Task: estimate the DFT-r2SCAN result for BiAuO3 [Pnma].
Answer: mean atomic volume 14.7 Å³/atom

Task: estimate the HSE06+D3 result for InBr [Fm-3m].
Answer: mean atomic volume 38.1 Å³/atom
In experiments on InBr (Cmcm), the volume is 32.67 Å³/atom (diffraction).